First-principles data

Task: estimate the r2SCAN meta-GGA result for YCoGa [P-62m].
Answer: average volume per atom 17.8 Å^3/atom

Q: What does r2SCAN meta-GGA give for Pb3Yb [Pm-3m, no. 221]?
A: The average volume per atom is 28.8 Å^3/atom.
In experiments on it, the volume is 28.82 Å³/atom (diffraction).

Q: What does r2SCAN meta-GGA give for InLa6Mg5 [Cmmm, no. 65]?
A: The average volume per atom is 31.4 Å^3/atom.

Task: estimate the r2SCAN meta-GGA result for H8KN4Nd [C2/c, no. 15].
Answer: average volume per atom 11.7 Å^3/atom

Task: estimate the r2SCAN meta-GGA result for MoTi5 [P-1, no. 2].
Answer: average volume per atom 16.8 Å^3/atom

Q: What does r2SCAN+rVV10 give for Au5Ba2Sb3 [Ibam, no. 72]?
A: The average volume per atom is 25.6 Å^3/atom.

Task: estimate the r2SCAN meta-GGA result for Na4Cr2O8·3H2O [Fdd2].
Answer: average volume per atom 11.0 Å^3/atom

Q: What does r2SCAN+rVV10 give for Li2Ba2SbAs [P-6m2]?
A: The average volume per atom is 29.3 Å^3/atom.

Task: estimate the r2SCAN meta-GGA result for Y2Pd4ZnAl3 [P-4m2].
Answer: average volume per atom 18.3 Å^3/atom

Q: What does r2SCAN meta-GGA give for Mg2N3Pa [Immm, no. 71]?
A: The average volume per atom is 12.5 Å^3/atom.

Task: estimate the r2SCAN meta-GGA result for TiNbPd2 [Pmmm].
Answer: average volume per atom 15.8 Å^3/atom

Task: estimate the r2SCAN meta-GGA result for Ga2TeS2 [Cc].
Answer: average volume per atom 25.1 Å^3/atom

Task: estimate the r2SCAN+rVV10 result for C22H13ClN2 [P-1, no. 2].
Answer: average volume per atom 10.2 Å^3/atom

Q: What does r2SCAN meta-GGA give for GeRuSm [Pnma, no. 62]?
A: The average volume per atom is 19.3 Å^3/atom.
Experiment gives it a volume of 19.11 Å³/atom (diffraction).

Task: estimate the r2SCAN meta-GGA result for PaS2 [P-62m, no. 189].
Answer: average volume per atom 20.9 Å^3/atom

Q: What does r2SCAN+rVV10 give for Br5RbTi [Imm2, no. 44]?
A: The average volume per atom is 40.7 Å^3/atom.